Simulation summary

Compound & Symmetry & Case & experiment & Theory & Result \\
\hline
monoclinic dilithium sulfate & - & -2.25% [010] uniaxial strain & Li2SO4 (P21/c): a = 8.474 Å (diffraction, on the paper's own axes); unstrained Li2SO4 (P21/c): density = 2221 kg/m³ & r2SCAN meta-GGA & lattice constant a 8.516 Å; lattice constant b 4.834 Å; density 2.252 g/cm³; mean distance to the nearest neighbour 1.604 Å; shortest distance from S to its first shell of neighbours 1.477 Å; longest distance from S to its first shell of neighbours 1.483 Å \\
Ti$_{2}$SnBa$_{3}$O$_{9}$ & P4/mmm, no. 123 & pressurized to 16 GPa & - & GGA-PBE & lattice constant a 3.968 Å; lattice constant c 11.87 Å; density 6.844 g/cm³; mean distance to the nearest neighbour 2.125 Å; shortest distance from Ti to its first shell of neighbours 1.928 Å; longest distance from Ti to its first shell of neighbours 1.984 Å \\
Al$_{3}$P$_{2}$As & Imm2, no. 44 & under biaxial strain of +0.8% in the (001) plane & - & DFT-LDA & lattice constant a 3.927 Å; lattice constant b 11.78 Å; lattice constant c 5.461 Å; density 2.864 g/cm³; mean distance to the nearest neighbour 2.375 Å; shortest distance from P to its first shell of neighbours 2.363 Å \\
CuCoAl$_{2}$ & P4/mmm, no. 123 & +0.8% [110] uniaxial strain & - & GGA-PBEsol & lattice constant a 2.855 Å; lattice constant c 5.932 Å; density 6.060 g/cm³; mean distance to the nearest neighbour 2.475 Å; shortest distance from Co to its first shell of neighbours 2.448 Å; longest distance from Co to its first shell of neighbours 2.458 Å \\
Cu$_{4}$SrAs$_{2}$ & R$\bar{3}$m, no. 166 & under biaxial strain of -1% in the (0001) plane & unstrained Cu4SrAs2 (R-3m): a = 4.203, c = 23.452 Å (diffraction) & r2SCAN meta-GGA & lattice constant a 4.120 Å; lattice constant c 23.77 Å; density 7.009 g/cm³; mean distance to the nearest neighbour 2.535 Å; shortest distance from As to its first shell of neighbours 2.434 Å; longest distance from As to its first shell of neighbours 3.132 Å \\
Al$_{10}$WNb & R$\bar{3}$, no. 148 & +1% [0001] uniaxial strain & - & r2SCAN meta-GGA & lattice constant a 4.935 Å; lattice constant c 26.61 Å; density 4.851 g/cm³; mean distance to the nearest neighbour 2.724 Å; shortest distance from Al to its first shell of neighbours 2.715 Å; longest distance from Al to its first shell of neighbours 2.904 Å \\
ordered Si$_{0.5}$Ge$_{0.25}$Sn$_{0.25}$ & P$\bar{4}$m2, no. 115 & -2% [001] uniaxial strain & - & r2SCAN meta-GGA & lattice constant a 4.105 Å; lattice constant c 5.685 Å; density 4.290 g/cm³; mean distance to the nearest neighbour 2.468 Å; shortest distance from Sn to its first shell of neighbours 2.559 Å; longest distance from Sn to its first shell of neighbours 2.559 Å \\
ordered WSe$_{0.25}$S$_{1.75}$ & R3m, no. 160 & - & - & PBE+D3(BJ) & lattice constant a 6.343 Å; lattice constant c 18.29 Å; density 8.117 g/cm³; mean distance to the nearest neighbour 2.418 Å; shortest distance from W to its first shell of neighbours 2.408 Å; longest distance from W to its first shell of neighbours 2.530 Å \\
GeBi$_{3}$SbTe$_{7}$ & P3m1, no. 156 & - & - & rVV10 & lattice constant a 4.438 Å; lattice constant c 24.16 Å; density 6.908 g/cm³; mean distance to the nearest neighbour 3.106 Å \\
Ni$_{8}$PtCoFe$_{2}$ & Amm2, no. 38 & -1.2% [001] uniaxial strain & - & GGA-PBEsol & lattice constant a 3.556 Å; lattice constant b 4.979 Å; lattice constant c 14.79 Å; density 10.59 g/cm³; mean distance to the nearest neighbour 2.418 Å; shortest distance from Pt to its first shell of neighbours 2.490 Å \\
YTiO$_{3}$ & P3m1, no. 156 & pressurized to 5 GPa & - & GGA-PBE & lattice constant a 3.468 Å; lattice constant c 5.599 Å; density 5.261 g/cm³; mean distance to the nearest neighbour 2.117 Å \\
W$_{2}$ZnCdO$_{8}$ & P2, no. 3 & -1.2% [100] uniaxial strain & - & GGA-PBEsol & lattice constant a 4.780 Å; lattice constant b 5.874 Å; lattice constant c 5.020 Å; density 7.936 g/cm³; mean distance to the nearest neighbour 1.894 Å; shortest distance from Zn to its first shell of neighbours 2.045 Å \\
Ti$_{2}$PbSrO$_{6}$ & P4/mmm, no. 123 & under biaxial strain of -2% in the (001) plane & - & r2SCAN meta-GGA & lattice constant a 3.842 Å; lattice constant c 7.967 Å; density 6.872 g/cm³; mean distance to the nearest neighbour 2.094 Å; shortest distance from Sr to its first shell of neighbours 2.716 Å; longest distance from Sr to its first shell of neighbours 2.735 Å \\
RuTiSr$_{2}$O$_{6}$ & I4/m, no. 87 & under biaxial strain of +2.4% in the (001) plane & - & GGA-PBE & lattice constant a 5.694 Å; lattice constant c 7.784 Å; density 5.529 g/cm³; mean distance to the nearest neighbour 2.127 Å; shortest distance from O to its first shell of neighbours 1.926 Å; longest distance from O to its first shell of neighbours 2.020 Å \\
Ag$_{2}$W$_{3}$ & Fmmm, no. 69 & under biaxial strain of -1.2% in the (100) plane & - & GGA-PBEsol & lattice constant a 3.206 Å; lattice constant b 4.390 Å; lattice constant c 22.57 Å; density 16.04 g/cm³; mean distance to the nearest neighbour 2.714 Å; shortest distance from Ag to its first shell of neighbours 2.718 Å \\
Fe3Ni2 & C2/m & -0.75% uniaxial strain along [001] & - & GGA-PBEsol & lattice constant a 11.52 Å; lattice constant b 3.967 Å; lattice constant c 2.403 Å; density 8.720 g/cm³; mean distance to the nearest neighbour 2.399 Å; shortest distance from Ni to its first shell of neighbours 2.397 Å \\
Ge3Si & P-3m1 & - & - & GGA-PBE & lattice constant a 4.012 Å; lattice constant c 13.18 Å; density 4.449 g/cm³; mean distance to the nearest neighbour 2.454 Å; shortest distance from Ge to its first shell of neighbours 2.448 Å; longest distance from Ge to its first shell of neighbours 2.495 Å \\
CdPbSeTe & R3m, no. 160 & pressurized to 2 GPa & - & GGA-PBEsol & lattice constant a 4.227 Å; lattice constant c 20.57 Å; density 8.235 g/cm³; mean distance to the nearest neighbour 2.907 Å \\
Hf3Zr2O10 & R-3m & at 8 GPa & - & GGA-PBEsol & lattice constant a 3.529 Å; lattice constant c 43.23 Å; density 9.378 g/cm³; mean distance to the nearest neighbour 2.153 Å; shortest distance from O to its first shell of neighbours 2.145 Å; longest distance from O to its first shell of neighbours 2.180 Å \\
SnGeSi$_{2}$O$_{8}$ & P1, no. 1 & under biaxial strain of +1.5% in the (001) plane & - & r2SCAN meta-GGA & lattice constant a 5.203 Å; lattice constant b 5.286 Å; lattice constant c 9.052 Å; density 3.040 g/cm³; mean distance to the nearest neighbour 1.687 Å; shortest distance from Ge to its first shell of neighbours 1.739 Å \\
AlMo3 & R-3m & - & AlMo3 (Pm-3n): density = 8.619 g/cm³ (X-ray) & GGA-PBEsol & lattice constant a 8.797 Å; lattice constant c 2.704 Å; density 8.654 g/cm³; mean distance to the nearest neighbour 2.695 Å \\
Pd2GeSi & P21 & +3% biaxial strain in the (100) plane & - & GGA-PBEsol & lattice constant a 4.794 Å; lattice constant b 4.847 Å; lattice constant c 5.308 Å; density 8.484 g/cm³; mean distance to the nearest neighbour 2.484 Å; shortest distance from Pd to its first shell of neighbours 2.447 Å \\
MoReO$_{6}$ & Cmmm, no. 65 & under biaxial strain of +0.75% in the (100) plane & - & GGA-PBE & lattice constant a 7.376 Å; lattice constant b 12.92 Å; lattice constant c 7.646 Å; density 5.172 g/cm³; mean distance to the nearest neighbour 1.892 Å; shortest distance from Mo to its first shell of neighbours 1.897 Å \\
CsO3Cl & Pmn21 & - & CsO3Cl (R3m): density = 3.57 g/cm³ & GGA-PBE & lattice constant a 6.554 Å; lattice constant b 4.709 Å; lattice constant c 6.900 Å; density 3.374 g/cm³; mean distance to the nearest neighbour 1.869 Å; shortest distance from Cl to its first shell of neighbours 1.510 Å \\